PET-OMat-S (machine-learned potential) gives Ni2Fe (P-62m, hexagonal) a shear modulus (Hill average) of 71.76 GPa, a Young's modulus (Hill average) of 191.2 GPa, an elastic constant C11 of 332.7 GPa, an elastic constant C12 of 149.6 GPa, an elastic constant C13 of 98.81 GPa and an elastic constant C33 of 347.1 GPa. HSE06 predicts that Ti3Cs4S14 (C2/c, monoclinic) has a calculated widest gap near the Fermi level of 2.343 eV and a calculated gap between filled and empty levels of 2.343 eV. HSE06 gives GaCuPt4 (100) (C2/m, monoclinic) (11.0 Å thick film) (remark: doubtful: it includes the strain energy of another functional's geometry) a surface energy of 1.78 J/m2. As measured, TiO2 (P42/mnm) has a volume of 10.39 Å³/atom (diffraction). rigid-ion Morse (force field) predicts that rutile (TiO2) has a volume of 10.5 Å³/atom.